DFT results

crystal & space group & case & method & result & measured \\
\hline
WTiN2 & P-3m1 & (10-10) surface, 7.3 Å film & PBEsol & surface energy 2.42 J/m2 & - \\
SnS2 & Fd-3m & (001) surface, 10.3 Å film & LAK & electron affinity 4.85 eV & SnS2 (2H polytype, hexagonal layered, P-3m1): electron affinity 4.16 eV (single crystal, (001) face, 300 K, IPES and XPS secondary electron cut-off) \\